RbAg3Se2 (P-3m1) | MGGAC | electron effective mass m* 0.45 m₀
RhLiRbCsBr₆ (P3m1, #156) | B3PW91 | calculated direct band gap 3.317 eV
half-Heusler PtTiGe (F4̄3m, #216), -1% strain applied along the [001] axis | PET-OMat-S (machine-learned potential) | lowest optical phonon frequency at Γ (imaginary shown as negative) 189.8 cm-1
wurtzite SiC, shear strain of +2.4% between the [112̄0] and [11̄00] directions | GFN1-xTB (tight binding) (remark: without LO-TO splitting) | highest Γ-point phonon frequency 713 cm-1; vs observed: unstrained SiC (3-layer polytype, F-43m): highest zone-centre phonon = 795 cm⁻¹ (Raman)
RhYF₆ (R3̄, #148) | r²SCAN (remark: doubtful) | electron effective mass m* 1.82 m₀
MoVN (P4/nmm, #129), with the lattice vectors of NbMoN | rVV10 | DOS near E_F (about ±0.2 eV) 0.787 states/eV per atom
SnGe3Si6 (I-4m2), -2% uniaxial strain along [110] | HSE | atomic volume 22.0 Å3/atom
W₃Ge₅As (C2, #5), with the lattice vectors of Ta₃Ge₅As | HISS | DOS near E_F (about ±0.2 eV) 0.314 states/eV per atom
Ga₂CuLiSe₄ (I4̄2m, #121), -0.5% strain applied along the [100] axis | HSE | atomic volume 22.5 Å3/atom
ordered In₀.₅Al₀.₅P₀.₇₅As₀.₂₅ (R3m, #160), -1.5% (0001) biaxial strain | optB86b-vdW | calculated band gap 0.68 eV
Al₂Ga₃InSb₆ (Pmm2, #25) | r²SCAN | hole conductivity effective mass (directional harmonic mean) 0.105 m₀ | isotropic shear modulus μ (Hill approximation) 31.26 GPa | modulus of elasticity (Hill average) 78.23 GPa | Poisson's ratio from the Hill-averaged bulk and shear moduli 0.251 | Vickers hardness (empirical model) 4.721 GPa
In6P3AsSb2 (P3m1) | SG4 (remark: without LO-TO splitting) | highest Γ-point phonon frequency 309 cm-1